At the r2SCAN+SOC level, Cd4S3Se in I4/mmm shows a calculated band gap of 0.38 eV.
According to HSE06, scandium indium nitride (Sc2InN3) in C2/m has a calculated smallest direct gap of 2.117 eV.
At the r²SCAN level, cadmium sulfide (CdS) in P4_2/mnm shows a volume of 26.7 Å³ per atom. Experiment gives CdS (F-43m) a volume of 24.81 Å³/atom (diffraction).
According to r2SCAN+D3(BJ), HfZr2S4Se2 in P-3m1 has a formation energy of -1.78 eV per atom.
At the r²SCAN level, LaAlSeS in Pm (-1.6% (001) biaxial strain) shows a lowest optical phonon at the zone centre (negative if imaginary) of 123.4 cm⁻¹.
At the PBEsol level, Na2SnGeCl6 in R3 shows a bulk modulus of 10 GPa.
At the MACE-MPA-0 (machine-learned potential) level, Hf2Ru6C in Fm-3m shows a longitudinal speed of sound in a polycrystal of 5.397 km/s, a transverse speed of sound in a polycrystal of 2.682 km/s and an elastic Debye temperature of 368.6 K.
According to r²SCAN, copper gallium sulfide (CuGa2S4) in I-4 has a calculated band gap of 0.00 eV.
At the TM level, IrRh intermetallic in R-3m shows a volume of 13.9 Å³ per atom.
At the WC level, wolframite InTaO4 (+1% strain applied along the [010] axis) shows a calculated band gap of 3.64 eV.
At the MACE-MPA-0 (machine-learned potential) level, Ca2SiO4 in P2_1/m (remark: without LO-TO splitting) shows a highest zone-center phonon frequency of 918 cm⁻¹.
At the r²SCAN level, TiCrNiAl intermetallic in F-43m shows a largest spin moment on one atom of 3.585 μB.
According to HSE06, Ru2CoAl3 intermetallic in P4/mmm has a lowest optical phonon at the zone centre (negative if imaginary) of 131.8 cm⁻¹.
At the TM level, vacancy-ordered double perovskite Rb2SnCl6 shows a volume of 27.5 Å³ per atom. When it is measured, the volume is 28.94 Å³/atom (diffraction).
At the PBEsol level, MgZr4Ag intermetallic in P4/mmm shows a resistivity times mean free path, ρλ (in the basal plane) of 10.52 10⁻¹⁶ Ω m², a resistivity times mean free path, ρλ (along c) of 15.21 10⁻¹⁶ Ω m², a Poisson's ratio (Hill average) of 0.323, a longitudinal speed of sound in a polycrystal of 4.191 km/s, a transverse speed of sound in a polycrystal of 2.143 km/s and an elastic Debye temperature of 257.6 K.
At the HSE12s level, Ga2Al2N3P in P3m1 (remark: without LO-TO splitting) shows a highest zone-center phonon frequency of 773 cm⁻¹.